Computed values

Crystal, Space group, Theory, Volume per atom [Å³ per atom], experimental value
KCaCoH6, #216, DFT (r2SCAN), 11, -
LaRhPN, #129, DFT (r2SCAN), 16, -
Li2EuHfF8, #82, DFT (r2SCAN), 12, -
NaCu2UBr8, P-1, r²SCAN+U, 31, -
CaYSe2F, #129, DFT (r2SCAN), 23, -
Cu8Au4Ge, Pmm2, DFT (r2SCAN), 14, -
Y2MgN, P63/mmc, DFT (r2SCAN), 22, -
Pt4AgZn5, #123, DFT (r2SCAN), 14, -
Ca2Pt4AgSb3, #115, DFT (r2SCAN), 22, -
Ca2PtPuO6, #12, r²SCAN+U, 14, -
LaPd2Al9, I41/amd, DFT (r2SCAN), 17, -
RbAg2TiCl8, P-1, r²SCAN+rVV10, 25, -
LaCoZn2, #63, DFT (r2SCAN), 19, -
SrMg, #12, DFT (r2SCAN), 37, -
Y4NiGa3, #25, DFT (r2SCAN), 23, -
K2NpO4(O2), #12, DFT (r2SCAN), 19, -
Pt5InGa, #123, DFT (r2SCAN), 16, -
YMg4Ga2, #65, DFT (r2SCAN), 22, -
Cs2H4TeO6, #15, r²SCAN+rVV10, 15, -
Rb3Pm3PaS8, #166, r²SCAN+rVV10, 30, -
Cs6BrF5, #12, r²SCAN+rVV10, 30, -
RbKAu4P2, I-4m2, r²SCAN+rVV10, 30, -
YVSi, P4/nmm, DFT (r2SCAN), 19, -
Fe2NiGa, F-43m, DFT (r2SCAN), 12, Fe2NiGa (Fm-3m): volume 12.07 Å³/atom (diffraction)
Ba2AcUO6, P21/c, r²SCAN+U, 18, -
PbHoInBr6, P-31c, r²SCAN+rVV10, 36, -
Sc2Co21B6, #225, DFT (r2SCAN), 10, -
Zr5Sn2Ge2, #64, DFT (r2SCAN), 21, -
CrFeCo6, #187, DFT (r2SCAN), 11, -
ZrNbW14, #65, DFT (r2SCAN), 16, -
C8H4F6N4Zn, P64, r²SCAN+rVV10, 11, -
RbFeSeS, #71, r²SCAN+rVV10, 28, -